DFT results

Crystal	Symmetry	Functional	Computed band gap [eV]	experiment
Y₂BaSe₄	Pnma, No. 62	r2SCAN+rVV10	1.73	-
Ag2GeO3	Cmc21	DFT (r2SCAN)	0.30	Ag2GeO3 (phase not stated): band gap 1.8 eV
Ag2SnTeS2	Cmc21	r2SCAN+rVV10	0.52	-
Pd₃SrO₆	Cmmm, No. 65	DFT (r2SCAN)	0.00	-
SnAl₄S₇	Pc, No. 7	DFT (r2SCAN)	3.23	-
LiBF₄	P3₁21, No. 152	DFT (r2SCAN)	9.42	-
monoclinic NaSbS2	C2/c	DFT (r2SCAN)	1.20	optical gap 1.73 eV (at room temperature, by diffuse reflectance, on a powder)
FeSbO2	R-3m	r2SCAN+U	0.00	-